[BEEF-vdW] CaMn2O3 (Cmmm): magnetic moment = 1.20 μB per atom
[r2SCAN] CePtIn2 (Cmcm, orthorhombic) (remark: doubtful: the cell isn't fully relaxed): magnetic moment = 0.31 μB per atom
[PBEsol] GdSn3 (P4/mmm, tetragonal), -1.5% uniaxial strain along [110]: magnetic moment = 0.00 μB per atom
[PBEsol] Dy2CuGa (P4/mmm, tetragonal), -2.25% uniaxial strain along [001] (remark: not the ground state): magnetic moment = 2.34 μB per atom
[PBEsol] MnCo2Ge (Fm-3m, cubic), +3% biaxial strain in the (001) plane, other dimensions held: magnetic moment = 1.25 μB per atom; vs experimental value: unstrained MnCo2Ge (Fm-3m): saturation moment per atom 1.267 μB (5 K, SQUID magnetometry)
[HSE06] MnIrZn4 (C2/m, monoclinic), +1% uniaxial strain along [100]: magnetic moment = 0.00 μB per atom
[PBEsol] layered LiCrO2 (R-3m), +0.8% uniaxial strain along [0001] (remark: not the ground state): magnetic moment = 0.75 μB per atom
[TPSS] Sr4Ti4O11 (Amm2): magnetic moment = 0.09 μB per atom
[r²SCAN+SOC] ReFe2Al (F-43m, cubic): magnetic moment = 1.20 μB per atom
[r2SCAN] Pu4As3P (Pm-3m, cubic): magnetic moment = 2.50 μB per atom
[GAM] Fe14AlSi (Cmmm, orthorhombic): magnetic moment = 2.15 μB per atom
[r2SCAN] Eu2Zn7Al (P-4m2, tetragonal), -1% uniaxial strain along [110]: magnetic moment = 1.41 μB per atom
[PBEsol] FeAs (I41md): magnetic moment = 0.66 μB per atom
[PBEsol] W2FeB2 (P4/mbm), +1.5% uniaxial strain along [001], other dimensions held: magnetic moment = 0.34 μB per atom
[HSE06] CuZrF6 (P2/c): magnetic moment = 0.12 μB per atom
[r2SCAN] MnCo2Ir2ZnGa2 (P4mm, tetragonal): magnetic moment = 0.66 μB per atom
[r²SCAN+rVV10] LiVBr4 (P2/m), spins 120° spiral: magnetic moment = 0.00 μB per atom
[WC] WCoNi2Al4 (P4/mmm, tetragonal): magnetic moment = 0.12 μB per atom
[r2SCAN] Hf2Ir2Co2InSn (P-4m2, tetragonal), on the lattice of Hf2Ir2Co2ZnIn: magnetic moment = 0.38 μB per atom
[PBEsol] MnTa2Se4 (C2/m, monoclinic): magnetic moment = 0.64 μB per atom
[r²SCAN+rVV10] Pt2Ni (P-3m1, trigonal): magnetic moment = 0.58 μB per atom
[TM] FePt5 (P4/mmm, tetragonal), spins up-up-down: magnetic moment = 0.18 μB per atom
[rSCAN] FeRu7 (Fm-3m, cubic), on the lattice of TiRu7: magnetic moment = 0.26 μB per atom
[rVV10] NiOBr (Pmmn, orthorhombic): magnetic moment = 0.28 μB per atom
[PBEsol] MnFe5Ni (R3m, rhombohedral) (remark: doubtful): magnetic moment = 0.35 μB per atom
[r2SCAN] MnNiPt6 (I4/mmm, tetragonal): magnetic moment = 0.79 μB per atom
[r²SCAN+rVV10] TaMoCo5Pt (P4/mmm, tetragonal), on the lattice of TaMoCo5Ni: magnetic moment = 0.24 μB per atom
[LDA] CoPt2Ni5 (I4/mmm, tetragonal), -0.75% uniaxial strain along [001]: magnetic moment = 0.66 μB per atom
[LDA] FePdCu2 (I-4m2, tetragonal), spins up-up-down: magnetic moment = 0.27 μB per atom
[r2SCAN] Mn3AuN (P-4m2, tetragonal), +1.5% biaxial strain in the (110) plane: magnetic moment = 0.00 μB per atom
[mBEEF] TbPtC2 (Amm2, orthorhombic): magnetic moment = 1.44 μB per atom
[PBEsol] RhCoNi2Al4 (Amm2, orthorhombic): magnetic moment = 0.04 μB per atom